Calculated properties

Calculations on the tin lead silicide Sn₂PbSi₅ [Cmm2] with r2SCAN yield a volume of 26 Å³ per atom.
Calculations on the lithium bromide LiBr [P4₂/mnm] with PBEsol yield a calculated smallest direct gap of 4.838 eV. When LiBr (Fm-3m) is measured, the band gap is 7.6 eV.
Calculations on the yttrium sulfide Y₂S₃ [C2/m] with PBEsol yield a highest zone-centre vibration of the computed cell of 308.4 cm⁻¹.
With MS0, we obtain for the Nb-In compound Nb₃In [Pm-3n] (P = 6 GPa) a volume of 18 Å³ per atom. When Nb3In (Pm-3n) at ambient pressure is measured, the volume is 18.64 Å³/atom (diffraction).